Simulation summary

crystal & symmetry & method & result & experiment \\
\hline
Li7BaCd2 & P6/mmm & r2SCAN & V/N 24.4 Å3/atom & - \\
tetragonal NH$_4$SnI$_5$ & No. 111 & r2SCAN & V/N 31.2 Å3/atom & - \\
monoclinic NaAgFe$_2$O$_4$ & No. 4 & r2SCAN+U & max. atomic moment 3.70 μ_B; magnetic polarization J 0.00 T; energy of the lowest non-ferromagnetic order relative to the ferromagnetic state -278 meV per magnetic atom & - \\
monoclinic LaYCrN$_4$ & No. 4 & r2SCAN+rVV10 & ΔH$_f$ -1.38 eV/atom & - \\
rhombohedral AgCrSe$_2$ & No. 160 & r2SCAN & max. atomic moment 2.93 μ_B; magnetic polarization J 0.00 T; energy of the lowest non-ferromagnetic order relative to the ferromagnetic state -2 meV per magnetic atom & ordered moment 2.55 μB (for Cr, powder neutron diffraction), saturation moment per atom 0.7 μB (hexagonal delafossite-type, polar R3m, single crystal, in a saturating field, pulsed-field magnetization) \\
RbBeP & P63/mmc & HSE06 & V/N 22.4 Å3/atom & - \\
rhombohedral Ca$_2$P$_2$Se$_6$ & No. 148 & HSE06 & computed lowest direct bandgap 3.27 eV & - \\
tetragonal Fe$_2$SbO$_6$ & No. 102 & a learned potential & relative energy ΔE of the most stable other search candidate vs. this crystal (both optimised with a machine-learned potential alone) -6 meV atom⁻¹ & - \\
monoclinic LuCuP$_2$Se$_6$ & No. 4 & r2SCAN+rVV10 & mass density 5.10 g cm⁻³; E$_{hull}$ (compound itself excluded from the hull) -4 meV atom⁻¹; atomization energy per atom 3.83 eV/atom & - \\
stishovite (SiO2) & P42/mnm & r2SCAN & incompressibility 311 GPa & bulk modulus 298 GPa (stishovite, isothermal, Birch-Murnaghan fit with K' = 0.7, static compression X-ray diffraction) \\
orthorhombic Pt$_2$B & No. 58 & r2SCAN & mass density 16.95 g cm⁻³; E$_{hull}$ (compound itself excluded from the hull) -50 meV atom⁻¹; atomization energy per atom 6.14 eV/atom; D(E$_F$) 0.20 per eV per atom & - \\
rhombohedral LiBF$_4$ & No. 148 & HSE06 & computed lowest direct bandgap 11.25 eV & - \\
Cs2AuNb2Cl5 & I4/mmm & r2SCAN+rVV10 & computed band gap 0.00 eV & - \\
cubic SrSeO$_3$ & No. 198 & HSE06 & computed band gap 6.14 eV & - \\
monoclinic SrPt$_2$Bi$_2$ & No. 11 & r2SCAN+rVV10 & V/N 25.2 Å3/atom & - \\
CsSb2 & C2/m & r2SCAN+rVV10 & V/N 43.0 Å3/atom & - \\
Cs4Mn3Cl12 & Im-3m & r2SCAN+U & net magnetization 0.68 μB per atom & - \\
rhombohedral RbAuF$_6$ & No. 148 & r2SCAN+rVV10 & mass density 5.47 g cm⁻³; E$_{hull}$ (compound itself excluded from the hull) -184 meV atom⁻¹; atomization energy per atom 2.98 eV/atom & - \\
cubic Ba$_2$AuBi & No. 225 & PBE & mass density 7.67 g cm⁻³; E$_{hull}$ (compound itself excluded from the hull) -12 meV atom⁻¹; atomization energy per atom 3.23 eV/atom & - \\
SnWO4 & I41md & r2SCAN+U & mass density 8.52 g cm⁻³ & - \\
cubic CeO & No. 225 & r2SCAN & mass density 8.45 g cm⁻³; atomization energy per atom 6.47 eV/atom & density 7.9 g/cm³ \\
orthorhombic Cs$_3$Au$_2$Br & No. 63 & r2SCAN+rVV10 & ΔH$_f$ -0.86 eV/atom & - \\
BaMg2(BO3)2 & Fddd & r2SCAN & net magnetization 0.00 μB per atom & - \\
Mg2ZnGa & Fm-3m & r2SCAN & V/N 17.9 Å3/atom & - \\